First-principles data

As measured, Pd (Fm-3m) has a volume of 14.75 Å³/atom (diffraction).
Q: What does GFN1-xTB (tight binding) give for hcp palladium (P6_3/mmc)?
A: The volume per atom is 15.9 Å³/atom.

In the lab, Rh (Fm-3m) shows a volume of 13.75 Å³/atom (diffraction).
Task: estimate the LDA result for fcc metallic rhodium.
Answer: volume per atom 13.3 Å³/atom